According to LDA, B2 NiAl (Pm-3m) (at 5 GPa) has a cell volume per atom of 11.1 Å^3/atom. Measurements on NiAl (Pm-3m) at ambient pressure find a volume of 11.96 Å³/atom (diffraction).
According to GGA-PBE, MnTe (Fm-3m) (remark: not the ground state) has a cell volume per atom of 24.9 Å^3/atom. In experiments on MnTe (P63/mmc), the volume is 24.89 Å³/atom (diffraction).
At the r2SCAN+rVV10 level, WPtSe$_{4}$ (P2/m, monoclinic) shows an avg. NN distance at the W site (6 neighbors) of 2.538 Å.
At the r²SCAN level, NbMo$_{3}$N$_{4}$ (P$\bar{3}$m1, trigonal) shows a cell volume per atom of 10.2 Å^3/atom.
At the GGA-PBE level, LaHg$_{2}$ (P6/mmm, hexagonal) (-2% biaxial strain in the (0001) plane) shows a lattice strain perpendicular to the (0001) planes of 2.569 %.
At the HSE06@PBE level, cadmium metastannate (CdSnO$_{3}$) (C2/m, monoclinic) shows a calculated smallest direct gap of 1.844 eV. Experiment gives CdSnO3 (Pnma) a band gap of 3.0 eV (powder).
According to PBE0, Ga$_{4}$PAs$_{3}$ (Pc, monoclinic) (+1% biaxial strain in the (010) plane) has a calculated smallest direct gap of 2.234 eV. Measurements on Ga4PAs3 (alloy, F-43m) find a band gap of 1.72 eV (film, photoluminescence).
At the GGA-PBE level, a sheet of InS (on the lattice of InSe) shows an E$_{vac}$ − E$_{CBM}$ of 5.10 eV.
At the LDA level, Ce3Ga (Pm-3m) (at 1 GPa) shows a cell volume per atom of 22.1 Å^3/atom.
At the vdW-DF-cx level, PtCuAl$_{4}$ (P4/mmm, tetragonal) (remark: doubtful: the k-mesh, or the interpolation on it, may be too coarse) shows a D(E) averaged from about 0.2 eV below to about 0.2 eV above E$_{F}$ of 0.362 states/eV per atom.
At the rVV10 level, WMoTe$_{4}$ (Pmmn, orthorhombic) shows a cell volume per atom of 26.6 Å^3/atom.
At the SCAN level, PdCrO2 (C2/m) shows a net magnetization of 0.00 Bohr magnetons per atom.
At the r²SCAN level, YBiO4 (I41/amd) (remark: doubtful: it includes the strain energy of another functional's geometry) shows a formation energy of -2.05 eV atom⁻¹.
According to GGA-PBEsol, CuAlCr$_{2}$Se$_{6}$ (R3, rhombohedral) has a cell volume per atom of 19.0 Å^3/atom.
According to MACE-MPA-0 (machine-learned potential), Ba$_{2}$VTaO$_{6}$ (P4/mmm, tetragonal) has a frequency of the lowest Γ-point optical mode (negative values denote imaginary frequencies) of 73.15 cm-1.
At the GGA-PBE level, MoIr (R-3m) (+4.5% biaxial strain in the (0001) plane) shows a calculated band-gap energy of 0.00 eV. In experiments on unstrained MoIr (Pmma), the band gap is 0 eV (a metal, no gap).
According to PBEsol+U, GdZnTl (P6$_{3}$/mmc, hexagonal) has a net magnetization of 2.48 Bohr magnetons per atom.
According to GGA-PBE, Fe3Rh3AsP2 (Pm) (on the lattice of Fe3Co3AsP2) has a net magnetization of 0.65 Bohr magnetons per atom.
According to LDA, dhcp aluminum (P6$_{3}$/mmc, hexagonal) (at 3 GPa) (remark: without LO-TO splitting) has a maximum zone-center phonon frequency (no LO-TO splitting) of 348 cm-1.
At the GGA-PBEsol level, Ga$_{5}$BAsSb$_{5}$ (Pmm2, orthorhombic) shows a cell volume per atom of 25.7 Å^3/atom.
At the PET-OMat-S (machine-learned potential) level, MnFe2Ni9 (Cmmm) shows a bulk modulus K of 173 GPa.
According to r²SCAN, PZT 50/50 (Pb$_{2}$ZrTiO$_{6}$) (P4mm, tetragonal) (remark: doubtful) has an electron effective mass of 1.01 m₀.
According to HSE06@PBE, Au$_{2}$SnS$_{3}$ (Cc, monoclinic) has a calculated smallest direct gap of 2.050 eV.
According to HSE, 1T-SnSSe has a calculated smallest direct gap of 1.846 eV.
According to PET-MAD-S 1.6 (machine-learned potential), GeSi$_{3}$O$_{8}$ (C2, monoclinic) (-1% uniaxial strain along [010]) has a cell volume per atom of 14.3 Å^3/atom.
According to GGA-PBEsol, lanthanum nitride (LaN) (P6$_{3}$mc, hexagonal) (on the lattice of AcN) has a bulk modulus K of 56 GPa. Experiment gives LaN (Fm-3m) a bulk modulus of 135.5 GPa (powder, high-pressure XRD).
At the PET-OMat-S (machine-learned potential) level, magnesium oxide (MgO) (P6$_{3}$/mmc, hexagonal) (remark: doubtful: it relaxed to a cell whose proportions differ from the given one's by over 8%) shows a ΔE relative to the WZ phase of 397.2 meV atom⁻¹.
According to GGA-PBE, In2NP (P3m1) has a calculated density of 5.453 g/cm3, an average nearest-neighbor distance of 2.292 Å, an a-axis length of 3.872 Å, a c lattice constant of 6.441 Å and a mean first-shell distance at the In site of 2.341 Å.
According to SevenNet-0 (machine-learned potential), Sc3InYN5 (R3m) has a cell volume per atom of 12.4 Å^3/atom.
At the SevenNet-l3i5 (machine-learned potential) level, Ni$_{3}$Co$_{3}$Al$_{2}$ (P$\bar{6}$m2, hexagonal) shows a shear modulus (VRH average) of 53.17 GPa, a VRH-averaged elastic modulus E of 145.5 GPa, an elastic stiffness c11 of 251.7 GPa, an elastic stiffness c12 of 176.3 GPa, an elastic stiffness c13 of 120.3 GPa and an elastic stiffness c33 of 313.9 GPa.
At the GGA-PBEsol level, LaZrCoAu (Amm2, orthorhombic) shows a formation energy of -0.27 eV atom⁻¹.
According to GGA-PBEsol, Ti$_{4}$Nb$_{4}$C$_{5}$ (Cm, monoclinic) has a cell volume per atom of 12.5 Å^3/atom.